Calculated properties

## Bi2Sb4SeTe8 [Cm], under biaxial strain of +4.5% in the (100) plane
r2SCAN+D3(BJ) results
computed electronic band gap: 0.41 eV

## Li2VTaO6 [R3], lattice parameters set to Li2NbTaO6 values
DFT-LDA results
computed electronic band gap: 2.82 eV

## ScAl3N4 [P3m1], at 4 GPa
GW (G0W0@PBE) results
computed electronic band gap: 4.45 eV

## gamma-Si3N4 [Fd-3m]
PBE0@PBE results
computed electronic band gap: 5.44 eV
measured: band gap 5.05 eV (γ, spinel)

## Sr2HfRuO6 [I4/m]
optB88-vdW results
computed electronic band gap: 0.00 eV

## Ir2ZnB2 [I4/mmm]
revPBE results
computed electronic band gap: 0.00 eV

## ZnPbPSb [I2_12_12_1]
DFT (PBE) results
computed electronic band gap: 0.00 eV

## rutile MnF2 [P4_2/mnm]
HSE03 results
computed electronic band gap: 4.60 eV
measured: band gap 9.0 eV (rutile)

## AuCuAl4 [I422], +2% strain along the [001] axis, no transverse cell relaxation
DFT (PBEsol) results
computed electronic band gap: 0.00 eV

## GeSi3 [Pmm2], at 3 GPa
DFT (PBEsol) results
computed electronic band gap: 0.28 eV

## cubic PbHfO3 [Pm-3m]
PBE+U results
computed electronic band gap: 2.41 eV
measured: PbHfO3 (perovskite, Pbam): band gap 3.4 eV (optical measurement)

## K2LuAuI6 [Fm-3m]
DFT (PBE) results
computed electronic band gap: 0.81 eV

## KAlGeO4 [P31c]
rSCAN results
computed electronic band gap: 4.43 eV

## ZrSiO4 [Cmmm]
AM05 results
computed electronic band gap: 1.26 eV
measured: ZrSiO4 (phase not stated): band gap 6.5 eV

## SnSi7 [P-43m], +1% biaxial strain parallel to (001), zero out-of-plane strain
GFN1-xTB (tight binding) results
computed electronic band gap: 0.00 eV

## w-BN [P63mc], +1.12% shear strain between [1-100] and [11-20]
DFT (PBE) results
computed electronic band gap: 5.12 eV
measured: unstrained BN (phase not stated): band gap 6.0 eV